First-principles data

AlInY2N4 (space group P3m1, No. 156)
functional: PET-OMat-S (machine-learned potential)
lowest optical phonon at the zone centre (negative if imaginary): 56.12 cm⁻¹

Sn2CdHgBa4 (space group R-3m, No. 166)
functional: r2SCAN
volume: 37.8 Å³ per atom

LaSiGeTaO8 (space group I-4m2, No. 119), biaxial ε_∥ = +0.75%, (100) plane
functional: AM05
hole mass (harmonic mean over directions): 0.945 m_e

GaSc2Y2N5 (space group R3m, No. 160)
functional: PBEsol
mean electron effective mass: 0.27 electron masses

B2 AlNi, -3% (110) biaxial strain, out-of-plane dimension fixed
functional: EAM (force field)
energy relative to the unstrained cell: 27.51 meV/atom
mean in-plane stress, positive in tension: -14.13 GPa

Ni3IrGe2Si2 (space group Pm, No. 6)
functional: PBE
volume: 13.7 Å³ per atom

Gd2GeSi (space group Amm2, No. 38), biaxial ε_∥ = +0.8%, (001) plane
functional: PBEsol
lattice constant a: 3.914 Å
lattice constant b: 4.305 Å
lattice constant c: 10.61 Å
density: 7.715 g/cm³
mean distance to the nearest neighbour: 2.773 Å
shortest distance from Si to its first shell of neighbours: 2.570 Å

Al4P3As (space group I-42m, No. 121)
functional: LDA
formation energy: -0.60 eV per atom

KAsO2 (space group Pbcm), +2% biaxial strain in the (100) plane
functional: PW91
volume: 20.0 Å³ per atom
measured: unstrained KAsO2 (Pbcm): volume 18.03 Å³/atom (diffraction)

PtFeB (space group Fmmm, No. 69)
functional: PBE
net magnetic moment: 0.85 μB per atom

B2 NiMn, biaxial ε_∥ = +1.2%, (110) plane
functional: PBE
remark: not the ground state
density of states within about 0.4 eV of the Fermi level: 0.861 states/eV per atom
largest spin moment on one atom: 3.347 μB
energy relative to the unstrained cell: 2.536 meV/atom
mean in-plane stress, positive in tension: 2.973 GPa

SnGeSi2O8 (space group P1, No. 1), +1.5% axial strain along [001] at fixed cross-section
functional: GLLB-SC
remark: doubtful: the differences between the cells may be largely numerical noise or rounding
mean electron effective mass: 0.83 electron masses

MnCoSSe (space group P-6m2)
functional: MACE-MPA-0 (machine-learned potential)
remark: without LO-TO splitting
highest zone-center phonon frequency: 200 cm⁻¹

CoPt2TiSi4 (space group Pm, No. 6)
functional: r2SCAN+rVV10
remark: doubtful: it includes the strain energy of another functional's geometry
formation energy: -0.53 eV per atom

WC-type NbN, at p = 5 GPa
functional: PET-OMAD-S (machine-learned potential)
volume: 10.5 Å³ per atom
measured: NbN (P-6m2) at ambient pressure: volume 10.44 Å³/atom (diffraction)

Cu2ZnGeTe4 (space group I-42m)
functional: LDA
remark: without LO-TO splitting
highest zone-center phonon frequency: 224 cm⁻¹

D022 NbPd3 (space group I4/mmm), -1.2% biaxial strain in the (100) plane
functional: PET-OMat-S (machine-learned potential)
energy relative to the unstrained cell: 3.197 meV/atom
mean in-plane stress, positive in tension: -2.777 GPa

NbSSe, sheet
functional: PBE
remark: doubtful
work function: 5.63 eV

CuSe2NbO7 (space group Cmcm, No. 63)
functional: vdW-DF-cx
formation energy: -1.21 eV per atom

NbVO4 (space group I-4m2, No. 119), biaxial ε_∥ = +0.5%, (100) plane
functional: PBEsol
computed band gap: 0.00 eV

HfSiO4 (space group F-43m), on the lattice of TiSiO4
functional: PBEsol0
computed smallest direct gap: 7.260 eV

CdI2-type MgCl2, +1.5% (0001) biaxial strain, out-of-plane dimension fixed
functional: PBEsol+D3(BJ)
hole mass (harmonic mean over directions): 0.979 m_e
energy relative to the unstrained cell: 2.933 meV/atom
mean in-plane stress, positive in tension: 1.391 GPa

MnFe2Pt9 (space group P4/mmm)
functional: MACE-MPA-0 (machine-learned potential)
lowest optical phonon at the zone centre (negative if imaginary): 62.40 cm⁻¹

Sn4Ge3C (space group P-43m, No. 215)
functional: PBE
volume: 26.2 Å³ per atom